DFT results

* niobium vanadium molybdenum boride NbVMo2B4 (space group Amm2, No. 38): HSE12s DOS near EF (about ±0.4 eV) 0.333 states/eV per atom
* indium aluminum phosphide In2Al3P5 (space group Cm, No. 8), neutral In-on-P antisite defect (site 5 of 5), 30-atom cell: r²SCAN average outward displacement of the defect's nearest neighbors 0.237 angstrom, largest host-atom relaxation distance 0.269 angstrom
* Pt2Hf2Se3Te5 (space group Cm, No. 8), Sb on the Te site (site 4 of 5), 10% Sb: HSE DOS near EF (about ±0.4 eV) 0.148 states/eV per atom
* MgLi2GeTe4 (space group I-4, No. 82), I on the Te site, 1 in 16: AM05 net magnetic moment of the simulation cell (spin only) 0.999 Bohr magnetons, maximum spin magnetic moment on a single atom 0.201 Bohr magnetons
* barium hexafluorozirconate (BaZrF6) (space group Cmme, No. 67), (110)-oriented surface, 6.3 Å film: GGA-PBEsol calculated smallest direct gap 6.497 eV
* zinc tantalum nitride Zn2TaN3 (space group Cmc2_1, No. 36), (100)-oriented surface, 14.6 Å film: HSE calculated electronic band gap 3.45 eV [expt.: Zn2TaN3 (alloy, P63mc): band gap 2.4 eV (film, UV-Vis absorption)]
* intermetallic CeAgPb (space group P6_3mc, No. 186), (10-10)-oriented surface, 8.4 Å film: HSE (remark: doubtful: it includes the strain energy of another functional's geometry) surface energy 1.14 J m⁻²
* iron aluminum silicide Fe5Al4Si (space group P4/mmm, No. 123), (110)-oriented surface, 6.0 Å film: SevenNet-0 (machine-learned potential) surface energy 1.78 J m⁻²